Calculated properties

[PET-OMat (a learned potential that was trained on PBE), at its own relaxed structure and not DFT's] full-Heusler Co2MnSi: ΔHf = -0.4 eV atom⁻¹; vs experiment: formation enthalpy -169.6 kJ/mol (powder, 298 K, high-temperature direct synthesis calorimetry)
[optB86b-vdW] zinc-blende BP (F-43m): ΔHf = -0.5 eV atom⁻¹; vs experiment: formation enthalpy -27.6 kcal/mol, or -0.598 eV/atom (cubic, 298 K)